formula & space group & theory & average volume per atom [Å³ per atom] & observed \\
\hline
BaPtGe & I41md & GGA-PBE & 26.5 & BaPtGe (P213): volume = 25.59 Å³/atom (diffraction) \\
YRu2B2 & I4/mmm & r²SCAN & 14.7 & - \\
ordered K0.5Na0.5AuS2 & P4/mnc & r²SCAN & 23.4 & - \\
zinc metavanadate & C2/m & GGA-PBE & 13.4 & ZnV2O6 (C2): volume = 11.07 Å³/atom (diffraction) \\